Calculated properties

## BaCaPd2O6 (No. 38)
GGA-PBEsol results
remark: doubtful
hole eff. mass (directional harmonic avg.): 2.496 m_e

## CaCuZn2 (No. 160)
r²SCAN+SOC results
electronic density of states near the Fermi level (within about 0.2 eV): 0.436 states/eV per atom
⟨v_F⟩: 7.438 10⁵ m/s

## bismuth oxyselenide (No. 139), pressure: 10 GPa
GGA-PBEsol results
volume per atom: 17 A^3/atom
observed: Bi2O2Se (I4/mmm) at ambient pressure: volume = 18.49 Å³/atom (diffraction)

## SrMgCu2 (No. 160)
GGA-PBEsol results
electrical resistivity at 300 K: 13 μΩ cm

## SrCuTeF (P4/nmm), +2.4% uniaxial strain along [100], other dimensions held
GGA-PBEsol results
total energy per atom referenced to zero strain: 3.994 meV/atom
stress along the uniaxial loading direction (positive for tension): 2.609 GPa

## CaYPd4Zn2 (P-6m2)
MACE-MPA-0 (machine-learned potential) results
volume per atom: 19 A^3/atom

## Ag4Co (No. 87)
SevenNet-l3i5 (machine-learned potential) results
lowest optical phonon frequency at Γ (imaginary shown as negative): 70.27 cm^-1

## Lu3ScSe3O4 (No. 38)
TASK results
remark: doubtful: the k-mesh, or the interpolation on it, may be too coarse
computed VBM–CBM gap: 0.8 eV

## Ta2AgPd3 (No. 6)
r²SCAN results
remark: doubtful: the cell and its end members may not have kept one structure
E_mix (ref. TaPd2 and TaAg2, both Cmcm): -0.034 meV/atom

## Sc2InN3 (No. 164), ε_[0001] = -0.5%, uniaxial
r²SCAN results
lowest optical phonon frequency at Γ (imaginary shown as negative): 126.2 cm^-1
Tr(κ_L)/3 at 300 K: 14.48 W/(m·K)
phonon thermal conductivity perpendicular to the c-axis at 300 K: 16.03 W/(m·K)
lattice thermal conductivity parallel to c (300 K): 11.39 W/(m·K)
orientation-averaged phonon thermal conductivity at 300 K for isotopically pure material: 14.50 W/(m·K)

## TiAuB (No. 63), using the TiCuB cell parameters
r²SCAN results
electronic density of states near the Fermi level (within about 0.2 eV): 0.287 states/eV per atom

## NbRhNi (I4mm), on the lattice of NbRhAu
revTPSS results
computed VBM–CBM gap: 0.0 eV